Calculated properties

We ran PBEsol on Bi2AuCuS4 (space group Pm) (-0.75% biaxial strain in the (001) plane) (remark: doubtful: the gap is so narrow that the bands may be crossed or inverted) and found that its calculated band gap is 0.0 eV. We ran vdW-DF-C09 on InGa7P5As3 (space group Cm) and found that its calculated band gap is 0.9 eV. We ran PBEsol on Zr3CN (space group #160) and found that its E_f is -1.2 eV/atom. When Ta2MoRu3Si3 (space group #38) is calculated with r2SCAN, the volume is 14 Å3/atom. When ordered In0.5Al0.5Sb (space group #115) is calculated with RPBE+D3, the lowest optical-branch frequency at the BZ center (negative for an imaginary mode) is 48.57 cm-1. We ran PET-OMat-S (machine-learned potential) on V3Al2N (space group P4132) and found that its longitudinal sound velocity v_l (polycrystalline) is 8.220 km/s, its v_t (polycrystal) is 4.792 km/s and its θ_D from elastic constants is 688.7 K. We ran HSE06@PBE on In2GaAlS6 (space group #187) (under 2 GPa pressure) and found that its calculated minimum direct band gap is 1.440 eV. When Na6CrAs4 (space group P63mc) is calculated with PBE, the E_f is -0.4 eV/atom. When anti-Ruddlesden-Popper Ca4Sb2O (+1.6% biaxial strain parallel to (001)) is calculated with PBEsol (remark: doubtful), the total (electronic + ionic) dielectric constant is 25. We ran PBEsol on platinum silicide (space group #198) and found that its density is 12.60 g/cm^3, its average nearest-neighbor distance ⟨d_NN⟩ is 2.446 Å, its unit-cell parameter a is 4.900 Å and its mean Pt-site bond distance (CN = 13) is 2.873 Å. Experiment gives PtSi (orthorhombic, Pnma) a density of 12.4 g/cm³ (298 K). We ran PBEsol on rock-salt AlAs (space group Fm-3m) and found that its electronic DOS in a window of about ±0.2 eV centered on the Fermi energy is 0.398 states/eV per atom, its ⟨v_F⟩ is 7.594 10⁵ m/s and its total energy per atom referenced to the wurtzite (B4) structure is 196.5 meV/atom. We ran PET-OMat-S (machine-learned potential) on Ta2NbC3 (space group #164) and found that its lowest optical-branch frequency at the BZ center (negative for an imaginary mode) is 86.09 cm-1. We ran GW (G0W0@PBE) on ordered Hf0.5Zr0.5O2 (space group #115) (+4.5% biaxial strain parallel to (001)) and found that its calculated band gap is 4.9 eV. We ran PBE on ordered In0.5Al0.5P (space group #115) (-0.5% biaxial strain parallel to (001)) and found that its strain along the (001) plane normal is 0.513 %. We ran r2SCAN on Ti3O4Te2 (space group #164) and found that its electronic DOS in a window of about ±0.2 eV centered on the Fermi energy is 0.517 states/eV per atom. When Fe2AlB2 MAB phase is calculated with PBEsol, the magnetic moment is 0.5 μB/atom. In experiments on it, the saturation moment per atom is 0.5 μB (orthorhombic AlFe2B2 type, powder, SQUID magnetometry). When GaIn2PAs2 (space group I-4m2) is calculated with PET-MAD-S 1.6 (machine-learned potential), the volume is 26 Å3/atom. We ran PBEsol on ZrTa4W3C8 (space group #160) (-2.4% biaxial strain parallel to (0001)) and found that its strain along the (0001) plane normal is 2.136 %. We ran PET-OMAD-S (machine-learned potential) on CaCu5 (space group #191) (+1.5% biaxial strain parallel to (0001)) and found that its E_strained − E_unstrained is 3.036 meV/atom and its average in-plane stress (σ_xx + σ_yy)/2 (tensile > 0) is 2.204 GPa. We ran PBE on Ge3S2Te (space group P-3m1) and found that its lowest optical-branch frequency at the BZ center (negative for an imaginary mode) is -125.5 cm-1. We ran GW (G0W0@PBE) on SnSi4C5 (space group P3m1) (-3.6% biaxial strain in the (0001) plane, other dimensions held) and found that its calculated band gap is 0.9 eV. When Fe2PtNi5 (space group Cmmm) is calculated with r2SCAN, the magnetic moment is 1.3 μB/atom. When ZrSnS3Se (space group #156) (-1.2% biaxial strain parallel to (0001)) is calculated with LDA, the calculated band gap is 0.2 eV. When Nb2Mo4IrPt (space group Pm) (-1.6% uniaxial strain along [010]) is calculated with PET-OMAD-S (machine-learned potential), the volume is 16 Å3/atom. We ran PBEsol on Pb2BiNbO6 (space group Amm2) (on the lattice of Ba2BiNbO6) and found that its direction-averaged hole mass m_h (harmonic mean) is 0.566 mₑ. When NiFe2 (space group #164) is calculated with PBEsol, the E_f is 0.1 eV/atom. When SnPbS4 (space group I-4) is calculated with PBE0@PBE, the calculated minimum direct band gap is 2.379 eV. When ordered NiGe0.5Si0.5 (space group #25) ((001)-plane biaxial strain: +2%, cell clamped out of plane) is calculated with PBEsol (remark: doubtful), the E_strained − E_unstrained is 10.45 meV/atom. When Sr2HfTiO6 (space group #87) (+2.25% biaxial strain parallel to (001)) is calculated with MACE-MPA-0+D3(BJ) (machine-learned potential), the E_strained − E_unstrained is 11.89 meV/atom and the average in-plane stress (σ_xx + σ_yy)/2 (tensile > 0) is 6.373 GPa. We ran SevenNet-0 (machine-learned potential) on BaCaZr2O6 (space group #225) and found that its E_f is -3.2 eV/atom. We ran SevenNet-0 (machine-learned potential) on Sr2HfZrO6 (space group #99) and found that its incompressibility is 148 GPa. We ran PET-OMat-S+D3(BJ) (machine-learned potential) on YScAlN3 (space group #44) and found that its volume is 11 Å3/atom.